CuGaO3SSr2 [No. 129]
functional: r2SCAN + spin-orbit coupling
r2SCAN band gap with spin-orbit coupling: 1.18 eV
experimental value: band gap 2.43 eV (powder, diffuse reflectance)

In4Se4Sn [No. 205]
functional: r2SCAN + spin-orbit coupling
r2SCAN band gap with spin-orbit coupling: 1.28 eV
experimental value: band gap 1.6 eV (powder, diffuse reflectance UV-visible spectroscopy)

MgGa2SiAs4 [I-42m]
functional: r2SCAN + spin-orbit coupling
r2SCAN band gap with spin-orbit coupling: 1.12 eV

K2Li2ThTe4 [C2/m]
functional: r2SCAN + spin-orbit coupling
r2SCAN band gap with spin-orbit coupling: 1.62 eV